Computed values

Tl₂Zr₄Te₅ in No. 194, NM calculation by r²SCAN+rVV10 → volume 26.5 Å³/atom
CaMgTe₂ in No. 166 by r2SCAN meta-GGA → volume 29.3 Å³/atom
RhPdGa in No. 62 by r2SCAN meta-GGA → volume 14.1 Å³/atom
SnPBr in No. 76 by DFT (PBEsol) → volume 28.6 Å³/atom
Pt₄InSb₃ in No. 194 by revTPSS → volume 20.5 Å³/atom
Sr5Ge2Te2 in Cmce by r2SCAN meta-GGA → volume 33.2 Å³/atom
scheelite-type PbWO₄ in No. 88 by r2SCAN meta-GGA → volume 15.1 Å³/atom [expt.: volume 15.28 Å³/atom (diffraction)]
Zr₃O₃N₂ in No. 15 by r2SCAN meta-GGA → volume 14.4 Å³/atom
Y₂Th₄SnSe₁₂ in No. 12 by r2SCAN meta-GGA → volume 33.2 Å³/atom
MgPtO₂(OH)₂ in No. 14 by r2SCAN meta-GGA → volume 8.4 Å³/atom
Li₇Ag₂Ta₁₅O₄₄ in No. 146 by r²SCANh → volume 11.9 Å³/atom
MnFe₃Si₄ in No. 229 by r2SCAN meta-GGA → volume 10.2 Å³/atom
(COS)(PF5)7 in P3m1 by r²SCAN+rVV10 → volume 13.4 Å³/atom
Mn₂GaO₆ in No. 58 by r2SCAN meta-GGA → volume 9.5 Å³/atom
Na₃Y₄AgSe₄S₄ in No. 8 by r2SCAN meta-GGA → volume 23.9 Å³/atom
CdTe in No. 181 by r²SCAN+rVV10 → volume 30.9 Å³/atom [expt.: CdTe (F-43m): volume 34.01 Å³/atom (diffraction)]
(H₃O)CdI₂Cl in No. 164 by r²SCAN+rVV10 → volume 21.5 Å³/atom
Sm₃AlO₆ in No. 36 by r²SCAN+rVV10 → volume 13.9 Å³/atom
AlCrS3 in Cmc21 by r²SCAN+rVV10 → volume 19.3 Å³/atom
CrTaO₄ in No. 109 by r²SCAN+rVV10 → volume 10.8 Å³/atom
Ac₂SiSe in No. 141 by r2SCAN meta-GGA → volume 33.5 Å³/atom
BaSrLaInO₅ in No. 62 by r2SCAN meta-GGA → volume 16.9 Å³/atom
GaGe₂Bi in No. 122 by r²SCAN+rVV10 → volume 27.1 Å³/atom
KCa₆O₆(O₂) in No. 129 by r²SCAN+U → volume 14.1 Å³/atom
ordered HfGe₀.₁₂₅Si₀.₈₇₅ in No. 6 by r2SCAN meta-GGA → volume 17.1 Å³/atom
SrTa₂O₆ in No. 83 by HSE06 hybrid DFT → volume 13.5 Å³/atom [expt.: SrTa2O6 (Pnma): volume 13.12 Å³/atom (diffraction)]
MoC in P42mc by r2SCAN meta-GGA → volume 10.3 Å³/atom
Ba₂BiCoO₆ in No. 139 by r²SCAN+U → volume 14.1 Å³/atom
Ta₁₈W₁₂TlIn₅ in No. 59 by r2SCAN meta-GGA → volume 18.7 Å³/atom
RhSiTe in No. 61 by r²SCAN+rVV10 → volume 18.9 Å³/atom
LuGe₂O₅F in No. 62 by r2SCAN meta-GGA → volume 10.5 Å³/atom
Na₂Pt(OH)₆ in No. 147 by r²SCAN+rVV10 → volume 8.7 Å³/atom [expt.: volume 9.33 Å³/atom (diffraction)]